Computed values

When Sr3Ga3Si2TaO14 (P321) is measured, a = 8.293, c = 5.078 Å (diffraction) and the density is 5.12 g/cm³ (langasite type, single crystal, 298 K). We ran PBEsol on langasite-type Sr$_{3}$Ga$_{3}$Si$_{2}$TaO$_{14}$ and found that its a is 8.283 Å, its c lattice constant is 5.067 Å, its density is 5.147 g/cc and its average nearest-neighbor distance is 1.838 Å.
We ran PET-OMat-S (machine-learned potential) on MgZrHg$_{6}$ in P$\bar{6}$m2, No. 187 and found that its lowest Γ-point phonon frequency excluding acoustic modes (imaginary reported as negative) is 14.18 1/cm.
When Al$_{5}$P$_{2}$As$_{2}$Sb in Imm2, No. 44 is calculated with PBEsol, the lowest Γ-point phonon frequency excluding acoustic modes (imaginary reported as negative) is 57.63 1/cm.
We ran MACE-MPA-0 (machine-learned potential) on MgHfSi$_{2}$O$_{7}$ in C2, No. 5 and found that its lowest Γ-point phonon frequency excluding acoustic modes (imaginary reported as negative) is -31.56 1/cm.
When Cd$_{2}$Cu$_{3}$S$_{3}$Se$_{2}$ in R3m, No. 160 is calculated with MACE-MPA-0 (machine-learned potential), the C44 is 13.17 GPa.
When KSn$_{2}$NF$_{2}$ in P$\bar{6}$m2, No. 187 (at 2 GPa) is calculated with PBEsol, the a is 3.368 Å, the c lattice constant is 10.13 Å, the density is 5.483 g/cc, the average nearest-neighbor distance is 2.504 Å and the ⟨d$_{NN}$⟩ (N site, 6-fold coordination) is 2.461 Å.
We ran PBE+D3(BJ) on TiSSe in P3m1, No. 156 and found that its volume is 19.3 Å³ per atom.
We ran HSE06 on a 2D sheet of Sb$_{2}$Te$_{3}$ (antimony telluride) (+3% biaxial strain in its plane) and found that its E$_{vac}$ − E$_{VBM}$ is 5.40 eV.
We ran PBEsol on KNaAl$_{2}$Te$_{4}$ in I422, No. 97 (-1.5% uniaxial strain along [001]) and found that its average strain perpendicular to the loading direction is 0.313 %.
We ran PBE on HFeS2 in Cmcm (remark: doubtful) and found that its computed VBM–CBM gap is 0.00 eV.
We ran PBE on EuSnN$_{2}$ in P3m1, No. 156 (+1.6% biaxial strain in the (0001) plane) and found that its a is 3.815 Å, its c lattice constant is 5.897 Å, its density is 6.671 g/cc, its average nearest-neighbor distance is 2.181 Å, its shortest N nearest-neighbour distance is 2.058 Å and its distance from N to its farthest first-shell neighbor is 2.506 Å.
When Pd2TeSeS2 in P2_1, #4 (pressurized to 2 GPa) is calculated with rVV10, the volume is 21.0 Å³ per atom.
When FeCo$_{3}$PtNi$_{3}$ in P4mm, No. 99 (-1% uniaxial strain along [001]) is calculated with BLYP, the N(E) within ~0.2 eV of E$_{F}$ is 1.038 states/eV per atom, the spin polarization ratio near the Fermi energy is -65.69 % and the highest spin moment of any atom is 2.719 μ_B.
When Au$_{4}$NCl in I$\bar{4}$m2, No. 119 is calculated with r2SCAN, the a is 7.088 Å, the c lattice constant is 4.438 Å, the density is 12.47 g/cc, the average nearest-neighbor distance is 2.211 Å, the shortest Cl nearest-neighbour distance is 2.766 Å and the distance from Cl to its farthest first-shell neighbor is 2.766 Å.
We ran HSE06@PBE on AlBN$_{2}$ in P$\bar{6}$m2, No. 187 (at 2 GPa) and found that its computed VBM–CBM gap is 3.54 eV.
We ran mBJ on K$_{2}$CaC$_{2}$O$_{6}$ in R$\bar{3}$m, No. 166 (+3% biaxial strain in the (0001) plane) (remark: doubtful) and found that its harmonic mean of the directional hole effective masses is 3.572 mₑ.